First-principles data

compound, space group, case, theory, remark, result, lab value
SnGeSi2O8, "Cmm2, no. 35", -, DFT-LDA, doubtful: it includes the strain energy of another functional's geometry, enthalpy of formation -2.4 eV per atom, -
Ta2PSbS2, Cm, -, PET-OMAD-S (machine-learned potential), without LO-TO splitting, ω_max(Γ) 404 cm^-1, -
Cu6AlBi, Pmm2, -, PET-OMat-S (machine-learned potential), -, volume per atom 14 Å³/atom, -
carbon (C), "Fd-3m, no. 227", -, DFT (PBEsol), -, calculated energy band gap 4.0 eV, "band gap 5.47 eV (diamond, 300 K)"
niobium phosphide (NbP), "I4_1md, no. 109", -, DFT (PBEsol), without LO-TO splitting, ω_max(Γ) 391 cm^-1, "highest zone-centre phonon 391 cm⁻¹ (single crystal, Raman at room temperature)"
CrMnPGe, Cm, -, DFT (PBEsol), doubtful, volume per atom 12 Å³/atom, -
ordered Ge0.75Si0.25O2, "C2/m, no. 12", -, DFT (PBE), -, crystallographic density Dx 5.565 g cm⁻³; mean distance to the closest neighbouring atom 1.842 angstrom; unit-cell edge length a 8.824 angstrom; unit-cell edge length b 5.712 angstrom; c-axis length 4.428 angstrom; lattice angle β of the conventional cell 90.22 degrees, -
MnFeNi6, P4/mmm, -, PET-OMat-S (machine-learned potential), -, GH 92.95 GPa; Hill-averaged Young's modulus 236.1 GPa; stiffness matrix element C11 243.8 GPa; stiffness matrix element C12 134.1 GPa; stiffness matrix element C13 135.4 GPa; stiffness matrix element C33 244.0 GPa, -
zinc-blende aluminium phosphide, -, fixed GaP cell, SevenNet-0 (machine-learned potential), -, incompressibility 85 GPa, unstrained AlP (F-43m): bulk modulus 95 GPa
CoFe, Pm-3m, -, DFT (PBEsol), -, volume per atom 11 Å³/atom, volume 11.66 Å³/atom (diffraction)
defect chalcopyrite cadmium gallium telluride, "I-4, no. 82", -, DFT (PBE), -, stiffness matrix element C33 40.02 GPa; stiffness matrix element C44 21.53 GPa; Poisson's ratio νH in the Hill approximation 0.248; longitudinal wave speed cL in a polycrystal 2.911 km/s; transverse wave speed cT in a polycrystalline solid 1.686 km/s; elastic Debye temperature θD 172.5 K, -
Cu3SbSe4, "R3m, no. 160", -, DFT (PBE), -, mean density of states in a window of roughly ±0.2 eV centred on EF 0.599 states/eV per atom, -
In-Cd compound InCd3, "Pm-3m, no. 221", -, r2SCAN meta-GGA, -, mean density of states in a window of roughly ±0.2 eV centred on EF 0.326 states/eV per atom; avg. Fermi velocity vF 14.79 10⁵ m/s; stiffness matrix element C11 82.80 GPa; stiffness matrix element C12 35.79 GPa; stiffness matrix element C44 -1.41 GPa, -
titania (TiO2), "P6_222, no. 180", (10-10) plane strained biaxially by -1%, optB88-vdW, doubtful, harmonic mean of the directional hole effective masses 1.719 mₑ, "unstrained TiO2 (anatase, I41/amd): hole mass 0.8 m_e (298 K)"
Ru4Ge3C, "R3, no. 146", +1.5% uniaxial strain parallel to [0001], HSE06@PBE, "doubtful: the step to a band edge, which was taken from another method's bands, may not hold here", calculated energy band gap 0.4 eV, -
hafnium ruthenium molybdenum oxide HfRu2MoO8, "P2/m, no. 10", -, SevenNet-l3i5 (machine-learned potential), -, incompressibility 197 GPa, -
strontium molybdenum chromium oxide Sr2MoCrO6, "P4/mmm, no. 123", "+2% (001) biaxial strain, out-of-plane dimension fixed", DFT (PBE), not the ground state, net spin moment 0.2 μB/atom, -
PdNi3, Cmmm, +1% uniaxial strain along [001], MACE-MPA-0 (machine-learned potential), -, energy relative to the unstrained structure 0.799 meV per atom; uniaxial stress σ (positive in tension) 2.053 GPa, -
IrMoO5, Amm2, -0.8% biaxial strain in the (001) plane, DFT (PBEsol), -, volume per atom 13 Å³/atom, -
NbSi3C2Ge2, "Cmm2, no. 35", -, PET-OMAD-S (machine-learned potential), -, enthalpy of formation 0.3 eV per atom, -
Cu2PF, "P-4m2, no. 115", -, PBE+D3(BJ), doubtful: it relaxed to a cell whose proportions differ from the given one's by over 8%, mean density of states in a window of roughly ±0.2 eV centred on EF 0.261 states/eV per atom; avg. Fermi velocity vF 6.240 10⁵ m/s, -
Zr-Ti-Co-Bi compound ZrTiCo2Bi2, "P-4m2, no. 115", -, PET-OMat-S+D3(BJ) (machine-learned potential), -, GH 68.39 GPa; Hill-averaged Young's modulus 174.9 GPa; stiffness matrix element C11 222.9 GPa; stiffness matrix element C12 105.7 GPa; stiffness matrix element C13 67.13 GPa; stiffness matrix element C33 261.7 GPa, -
niobium tantalum silicide NbTa2Si6, "C222, no. 21", -, MACE-MPA-0 (machine-learned potential), without LO-TO splitting, ω_max(Γ) 394 cm^-1, -
tricadmium silicate (Cd3SiO5), "P4/nmm, no. 129", (001) plane strained biaxially by -0.5%, DFT (PBEsol), -, unit-cell edge length a 6.783 angstrom; c-axis length 5.051 angstrom; crystallographic density Dx 6.365 g cm⁻³; mean distance to the closest neighbouring atom 1.901 angstrom; shortest bond length from Cd to its first coordination sphere 2.138 angstrom; longest Cd–neighbour distance in the first coordination sphere 2.456 angstrom, "unstrained Cd3SiO5 (P4/nmm): a = 6.835, c = 4.954 Å"
vanadium cadmium nitride V3CdN, "Pm-3m, no. 221", fixed Ni3CdN cell, DFT (PBEsol), -, mean density of states in a window of roughly ±0.2 eV centred on EF 1.210 states/eV per atom, -
CoAl, P213, -, MACE-MPA-0 (machine-learned potential), -, volume per atom 12 Å³/atom, -
Fe-In compound Fe3In, "Pm-3m, no. 221", -, PET-OMat-S (machine-learned potential), -, incompressibility 124 GPa, -
Al8NiTiPt2Co4, "Imm2, no. 44", (001) plane strained biaxially by +1%, PET-MAD-S 1.6 (machine-learned potential), -, volume per atom 13 Å³/atom, -
CuS, P63/mmc, on the lattice of CuSe, DFT (PBEsol), -, mean density of states in a window of roughly ±0.4 eV centred on EF 0.394 states/eV per atom, -
hafnium tin selenide HfSn2Se6, -, "2D sheet, under an in-plane biaxial strain of -0.75%", PET-MAD-S 1.6 (machine-learned potential), -, "energy relative to the unstrained structure 1.183 meV per atom; average in-plane stress σ2D (+ tensile, − compressive) -0.604 N/m", -
TaReS2Te2, Imm2, +3% biaxial strain in the (010) plane, r2SCAN meta-GGA, -, "mean density of states in a window of roughly ±0.4 eV centred on EF 0.474 states/eV per atom; energy relative to the unstrained structure 13.67 meV per atom; average in-plane normal stress (+ tensile, − compressive) 2.949 GPa", -
Y4IrCuZn2, R-3m, -, PET-MAD-S 1.6 (machine-learned potential), -, incompressibility 74 GPa, -